{"compound": "Co2Pt", "space_group": "#164", "method": "LDA", "density of electronic states g(E) within roughly 0.2 eV on either side of the Fermi level [states/eV per atom]": 0.875, "Fermi velocity averaged over the Fermi surface [10⁵ m/s]": 3.931, "spin polarization near the Fermi level [%]": -56.56, "max. atomic spin moment ms [μB]": 1.746}
{"compound": "MnTe2", "space_group": "#164", "method": "SCAN+rVV10", "average volume per atom [Å³/atom]": 25.8, "experiment": "MnTe2 (Pa-3): volume 27.89 Å³/atom (diffraction)"}